Simulation summary

r2SCAN run on YZr3 (P-6m2) finished: formation energy per atom = 0.09 eV/atom
r2SCAN+rVV10 run on Ba4AuBiI2 (P2/m) finished: formation energy per atom = -1.35 eV/atom
MS2 run on chalcopyrite ZnSnAs2 (I-42d) finished: formation energy per atom = -0.17 eV/atom [lab value: formation enthalpy -58.6 kJ/mol]
r2SCAN run on CsCl-type TmMg finished: formation energy per atom = -0.07 eV/atom
MS2 run on chalcopyrite ZnSnP2 (I-42d) finished: formation energy per atom = -0.17 eV/atom [lab value: formation enthalpy -86.6 kJ/mol]
r2SCAN+rVV10 run on Na₂PaGeSe₄ (P2/m, #10) finished: formation energy per atom = -1.20 eV/atom
r2SCAN run on CsTeF₆ (R3̄m, #166) finished: formation energy per atom = -2.40 eV/atom
r2SCANh run on B2 TiCo (Pm-3m) finished: formation energy per atom = -0.44 eV/atom [lab value: formation enthalpy -82.6 kJ/mol (298 K, direct synthesis calorimetry)]